Computed values

Calculations on KClF6 (R-3) (+2.25% strain along [11-20], no Poisson relaxation) with r2SCAN yield a mean distance to the nearest neighbour of 1.931 Å, a shortest distance from F to its first shell of neighbours of 1.795 Å and a longest distance from F to its first shell of neighbours of 1.798 Å.
With r2SCAN, we obtain for β-germanium(IV) nitride (under 15 GPa) a calculated smallest direct gap of 3.393 eV.
Calculations on MgZnSe2 (R3m) (-3.6% biaxial strain in the (0001) plane, other dimensions held) with G0W0+BSE yield a refractive index at 589 nm with excitons of 2.596.
With PBEsol, we obtain for In2PSb (C2/m) a density of 6.669 g/cm³, a mean distance to the nearest neighbour of 2.807 Å, a lattice constant a of 6.818 Å, a lattice constant b of 3.924 Å, a lattice constant c of 7.462 Å and a β of the conventional cell of 107.5 °.
With PBEsol, we obtain for Be3Cd3S5Te (P3m1) a volume of 20.4 Å³ per atom.
Calculations on PbCdSe2 (P4/nmm) with GAM yield a lowest optical phonon at the zone centre (negative if imaginary) of -66.31 cm⁻¹.
With BEEF-vdW, we obtain for Cd4S2SeTe (R3m) (+1.5% [1-100] uniaxial strain) (remark: without LO-TO splitting) a top optical phonon of 267 cm⁻¹.
With HSE06, we obtain for Zn2Nb3 (I4/mmm) a lowest optical phonon at the zone centre (negative if imaginary) of 85.49 cm⁻¹.
With SevenNet-l3i5 (machine-learned potential), we obtain for OsCs2O2F4 (C2/m) (+2.4% [001] uniaxial strain) a volume of 20.3 Å³ per atom.
With r2SCAN, we obtain for Fe2NaIO6 (R3) (remark: without LO-TO splitting) a top optical phonon of 676 cm⁻¹.
Calculations on AgGaSe2 (AGSe) (P-4m2) (+1.6% [110] uniaxial strain) with MS0 yield a volume of 24.9 Å³ per atom. As measured, unstrained AgGaSe2 (I-42d) has a volume of 24.42 Å³/atom (diffraction).
Calculations on IrGe (P2_13) with PBEsol yield a volume of 14.4 Å³ per atom. In experiments on IrGe (Pnma), the volume is 15.37 Å³/atom (diffraction).